First-principles data

HSE06 run on CdCl2 (cadmium(II) chloride) in R-3m, No. 166 finished: computed band gap = 5.11 eV; vs measured: band gap = 6.4 eV (single crystal, near-normal-incidence reflectance)
QSGW run on antifluorite dimagnesium germanide, on the r2SCAN structure finished: computed band gap = 0.87 eV; vs measured: band gap = 0.54 eV (polycrystal)
B3LYP run on cesium silver telluride CsAg5Te3 in P42/mnm, No. 136 finished: computed band gap = 1.32 eV
MS2 run on InBr3 (indium tribromide) in C2/m, No. 12 finished: computed band gap = 3.10 eV
r2SCAN0 run on CaSi2B2O8 in Pnma finished: computed band gap = 8.87 eV
PBE run on Ba6Al4B14O33 in P-1, No. 2 finished: computed band gap = 4.54 eV
PBEsol-1/2 run on potassium gallium tin selenide KGaSnSe4 in I222, No. 23, on the r2SCAN+rVV10 structure finished: computed band gap = 2.34 eV; vs measured: KGaSnSe4 (γ, cubic, Pa-3): band gap = 2.1 eV
r2SCAN+rVV10 run on rock salt silver(I) chloride in Fm-3m, No. 225 finished: computed band gap = 1.42 eV; vs measured: band gap = 3.2 eV (indirect)